DFT results

crystal  space group  system  functional  remark  result  lab value
monoclinic ordered In0.125Ga0.875As0.125P0.875  Pm, No. 6  dopant pair: middle  GW (G0W0 from r2SCAN)  -  theoretical largest energy gap near the Fermi level 2.040 eV; theoretical energy gap between occupied and unoccupied states 2.040 eV  -
trigonal Cd2 Pb1 S1 Te2  P3m1, No. 156  (11-20)-oriented surface, 9.3 Å thick film  HSE  -  theoretical direct gap Eg,dir 2.471 eV  -
P  P-3m1  sheet, 1 layer  r2SCAN+D3(BJ)  -  cleaving energy 0.3 J/m^2  -
hexagonal As1 Mn1 Nb1  P-62m, No. 189  (10-10)-oriented surface, 22.3 Å thick film  HSE  not the ground state  total magnetic moment per atom 1.2 μB per atom  -
orthorhombic Ca2 Ir1 Sr1  Cmcm, No. 63  (001)-oriented surface, 4.6 Å thick film  mBEEF  -  work function Φ 2.8 eV  -
monoclinic Nb1 S3 Se1 W1  Pm, No. 6  isolated sheet, 1 ML  HSE06+D3(BJ)  -  theoretical electronic band gap 0.0 eV  -
tetragonal Al8 Fe1 La4 Ni4 Ru3  I-42m, No. 121  -  SevenNet-l3i5 (machine-learned potential)  -  polycrystalline transverse sound velocity 2.000 km s⁻¹; θD from the mean sound velocity 256.4 K  -
orthorhombic C1 Ga1 Ti3  Cmmm, No. 65  neutral point defect V_C, calculated in a cell of 30 atoms  GGA-PBEsol  -  density of electronic states g(E) within roughly 0.4 eV on either side of the Fermi level 0.807 states/eV per atom  -
monoclinic Os1 P4 Ru1  P2/m, No. 10  (110)-oriented surface, 5.0 Å thick film  GGA-PBEsol  -  E_surf 1.1 J/m^2  -
AgCuCdSiTe4  I-4  Au substituting for Cd, 1 in 5  r²SCAN  -  substitution energy E_sub 1.1 eV  -
hexagonal B6 Cr1 V2  P6/mmm, No. 191  -  HSE  doubtful: it includes the strain energy of another functional's geometry  formation enthalpy -0.6 eV atom⁻¹  -
monoclinic zinc diarsenide  -  (001)-oriented surface, 7.8 Å thick film  GGA-PBEsol  -  theoretical electronic band gap 0.7 eV  bulk ZnAs2 (P21/c): band gap = 0.92 eV
Ru3Co7Cu4  P3m1  -  GGA-PBEsol  -  lattice constant a 2.557 Å; unit cell dimension c 28.41 Å  -
Mn2AuN  R-3m  (11-20) surface, 8.6 Å film  HSE  doubtful: it includes the strain energy of another functional's geometry  E_surf 1.1 J/m^2  -
rhombohedral Ag3 Bi2 Cs1 Rb2  R-3m, No. 166  point defect Pt_Ag, 1-in-12 replacement  r²SCAN  -  lattice constant a 6.516 Å; unit cell dimension c 23.45 Å; mean dopant-site bond length (CN = 2) 2.706 Å; relative variation of the volume per atom -0.893 %  -
hexagonal Sc3 Zr1  P-6m2, No. 187  -  r²SCAN  -  density of electronic states g(E) within roughly 0.2 eV on either side of the Fermi level 1.827 states/eV per atom; mean Fermi velocity ⟨vF⟩ 2.066 10⁵ m/s  -
orthorhombic SrZnO2 (strontium zinc oxide)  Cmcm, No. 63  -  rigid-ion Morse (force field)  -  volume per atom 14 Å^3/atom  SrZnO2 (Pnma): volume = 13.90 Å³/atom (diffraction)
K2ZnO2  Ibam  neutral Kr interstitial, 30-atom cell, from the pure elements  vdW-DF3-opt2  doubtful: it includes the strain energy of another functional's geometry  defect formation enthalpy ΔHf 2.8 eV  -
orthorhombic ordered ZnSe0.125Te0.875  Pmm2, No. 25  -  DFT-LDA  -  formation enthalpy -0.4 eV atom⁻¹  -
orthorhombic Al6 Fe1  Cmcm, No. 63  -  optB86b-vdW  -  density of electronic states g(E) within roughly 0.4 eV on either side of the Fermi level 0.337 states/eV per atom  -
Ruddlesden–Popper NaPrTiO4  -  point defect S_O (5-fold site), 12.5% S doping  HISS  -  total spin magnetic moment of the cell 4 μB; largest local magnetic moment (spin contribution) 1.932 μB  -
trigonal Bi1 H1 Sr1 Zn1  P3m1, No. 156  neutral point defect V_H, calculated in a cell of 36 atoms  r2SCAN+SOC  -  theoretical energy gap between occupied and unoccupied states 0.000 eV  -
orthorhombic As1 C4 Nb8 P1 Zn2  Imm2, No. 44  -  GGA-PBEsol  -  density of electronic states g(E) within roughly 0.4 eV on either side of the Fermi level 0.343 states/eV per atom; ΔH_mix relative to Nb4ZnC2P (P-6m2) and Nb4ZnC2As (P-6m2) 3.879 meV per atom  -
tetragonal Cu1 Ge2 Sr1 Zn1  P4/nmm, No. 129  (100)-oriented surface, 6.4 Å thick film  DFT-LDA  doubtful: it includes the strain energy of another functional's geometry  E_surf 1.1 J/m^2  -
rhombohedral Al1 N7 Sc4 Y2  R-3m, No. 166  neutral point defect Li_i, calculated in a cell of 42 atoms  r²SCAN  -  largest atomic shift in the host crystal 0.227 Å  -
cubic In1 Sn1 Zn1  F-43m, No. 216  point defect Li_Zn, 1-in-8 replacement  r2SCAN+SOC  -  density of electronic states g(E) within roughly 0.4 eV on either side of the Fermi level 0.382 states/eV per atom  -
CsAgZrF6  P312  neutral Ar interstitial, 27-atom cell  DD-r2SCANH  -  theoretical largest energy gap near the Fermi level 9.165 eV; theoretical energy gap between occupied and unoccupied states 9.165 eV  -
fergusonite gadolinium niobate  -  (110)-oriented surface, 14.4 Å thick film  SevenNet-0 (machine-learned potential)  -  E_surf 1.0 J/m^2  -
monteponite (cadmium oxide)  -  -  AM05  -  density of electronic states g(E) within roughly 0.4 eV on either side of the Fermi level 0.279 states/eV per atom  -
WTi2SnS8  C2/m  -  r²SCAN  -  lattice constant a 11.78 Å; b lattice parameter 6.925 Å; unit cell dimension c 7.367 Å  -
Ca2MnO4  Pbam  (010) surface, 13.9 Å film  r²SCAN  -  largest local magnetic moment (spin contribution) 2.698 μB  -
trigonal Co3 Ir1 Ni2  P3m1, No. 156  (11-20)-oriented surface, 3.8 Å thick film  HISS  doubtful: the run may have ended in a false, metastable or unconverged electronic or spin state  largest local magnetic moment (spin contribution) 2.311 μB  -